UFeC₂ in P4/nmm, no. 129, U-site Lu, 1 in 8 by r2SCAN => length of lattice vector a 3.498 Å, cell parameter along the c axis 7.085 Å, mean distance between the dopant and its 13 nearest neighbours 2.695 Å, ΔV_atom/V_atom -0.278 %
CaCo₄Sn₆, (001)-cut slab, about 9 Å thick (on the ordered crystal's own axes) by PBEsol => length of lattice vector a 6.626 Å, ⟨dNN⟩ 2.564 Å, thickness between the outermost atoms 8.830 Å
Lu2O2Se in P63/mmc by HSE06 => length of lattice vector a 3.749 Å, cell parameter along the c axis 13.44 Å, density ρ 9.359 g/cc, ⟨dNN⟩ 2.371 Å, minimum distance between any two atoms 2.233 Å
AgAuTe in C2/m by PBEsol => length of lattice vector a 7.521 Å, unit-cell edge length b 6.658 Å, cell parameter along the c axis 5.638 Å, density ρ 10.36 g/cc, ⟨dNN⟩ 2.683 Å, lattice angle β of the conventional cell 101.0 degrees
BaMg₂Ag₂Ga₂ in R3̄m, no. 166, Ga-site Al, 1 in 8 by r2SCAN => length of lattice vector a 4.573 Å, cell parameter along the c axis 27.12 Å, mean distance between the dopant and its 7 nearest neighbours 2.850 Å, ΔV_atom/V_atom 0.369 %
ScAl₂P₃ in P6̄m2, no. 187 by r2SCAN => length of lattice vector a 3.612 Å, cell parameter along the c axis 9.011 Å
Mo3GeSi5 in Imm2 by r2SCAN => length of lattice vector a 3.222 Å, unit-cell edge length b 9.671 Å, cell parameter along the c axis 7.878 Å, density ρ 6.777 g/cc, ⟨dNN⟩ 2.582 Å, minimum distance between any two atoms 2.567 Å
α-Ga2O3 in R-3c, Au substituting for Ga, 1 in 16 by HSE06 => length of lattice vector a 5.017 Å, cell parameter along the c axis 13.53 Å, mean distance between the dopant and its 6 nearest neighbours 2.149 Å, ΔV_atom/V_atom 2.145 %
HgZn3SeTe3 in Amm2, In substituting for Zn (next to 1 Se and 3 Te), 1 in 12 by r2SCAN => length of lattice vector a 4.352 Å, unit-cell edge length b 8.749 Å, cell parameter along the c axis 12.34 Å, mean distance between the dopant and its 4 nearest neighbours 2.829 Å, ΔV_atom/V_atom 2.230 %
BaPdS₂ in Cmcm, no. 63 by r2SCAN => length of lattice vector a 6.825 Å, unit-cell edge length b 10.71 Å, cell parameter along the c axis 5.654 Å
Zr₅Sn₃C in P6₃/mcm, no. 193 by r2SCAN => length of lattice vector a 8.479 Å, cell parameter along the c axis 5.851 Å; vs experiment: a = 8.427, c = 5.8 Å (diffraction)
delafossite ScCuO₂ in R3̄m, no. 166, Cu-site B, 1 in 13 by r2SCAN => length of lattice vector a 3.242 Å, cell parameter along the c axis 16.82 Å, mean distance between the dopant and its 2 nearest neighbours 1.291 Å, ΔV_atom/V_atom 0.388 %
stannite-type Cu₂CdSiTe₄, Cu-site Be, 1 in 8 by r2SCAN => length of lattice vector a 6.160 Å, cell parameter along the c axis 11.85 Å, mean distance between the dopant and its 4 nearest neighbours 2.503 Å, ΔV_atom/V_atom 0.284 %
CaRu₆P₄ in P6̄m2, no. 187, P-site O (9-fold site), 1 in 12 by r2SCAN => length of lattice vector a 6.897 Å, cell parameter along the c axis 3.694 Å, mean distance between the dopant and its 9 nearest neighbours 2.398 Å, ΔV_atom/V_atom -0.602 %
PdCoGe in P4/nmm by r2SCAN => length of lattice vector a 3.593 Å, cell parameter along the c axis 6.300 Å, density ρ 9.718 g/cc, ⟨dNN⟩ 2.400 Å, Co–neighbour distance averaged over the 8 closest atoms 2.453 Å
B2 ruthenium aluminide in Pm3̄m, no. 221, Ru-site Ta, 1 in 16 by r2SCAN => length of lattice vector a 2.999 Å, mean distance between the dopant and its 8 nearest neighbours 2.747 Å, ΔV_atom/V_atom 1.638 %
Mn₂FeNi in I4̄m2, no. 119 by r2SCAN => length of lattice vector a 3.636 Å, cell parameter along the c axis 7.784 Å
TiSn₄S₅Se₅ in P3m1, no. 156, Se-site Br (site 3 of 5), 1 in 15 by r²SCAN+D3(BJ) => length of lattice vector a 3.703 Å, cell parameter along the c axis 30.32 Å, mean distance between the dopant and its 3 nearest neighbours 2.861 Å, ΔV_atom/V_atom 0.589 %
CuGa₅Te₈ in P4̄2m, no. 111 by r2SCAN => length of lattice vector a 5.943 Å, cell parameter along the c axis 12.05 Å
černýite (copper cadmium tin sulfide), Cd-site Cr, 1 in 4 by r2SCAN => length of lattice vector a 5.589 Å, cell parameter along the c axis 10.73 Å, mean distance between the dopant and its 4 nearest neighbours 2.407 Å, ΔV_atom/V_atom -1.244 %
ordered W₀.₆Mo₀.₄Si₂ in I4/mmm, no. 139, Si-site As (site 3 of 5), 10% As by r2SCAN => length of lattice vector a 3.220 Å, cell parameter along the c axis 39.43 Å, mean distance between the dopant and its 10 nearest neighbours 2.687 Å, ΔV_atom/V_atom 1.736 %
Ni₆Cu₃Sn₂Sb in P3̄m1, no. 164 by r2SCAN => length of lattice vector a 4.189 Å, cell parameter along the c axis 10.24 Å, density ρ 9.626 g/cc, ⟨dNN⟩ 2.542 Å, minimum distance between any two atoms 2.528 Å
FePt₃Ga in C2/c, no. 15 by r2SCAN => length of lattice vector a 4.490 Å, unit-cell edge length b 14.85 Å, cell parameter along the c axis 4.491 Å, density ρ 16.17 g/cc, ⟨dNN⟩ 2.606 Å, lattice angle β of the conventional cell 102.8 degrees
ordered Hg₀.₅Mg₀.₅Te in R3m, no. 160 by r2SCAN => length of lattice vector a 4.624 Å, cell parameter along the c axis 22.43 Å, density ρ 5.758 g/cc, ⟨dNN⟩ 2.812 Å, minimum distance between any two atoms 2.799 Å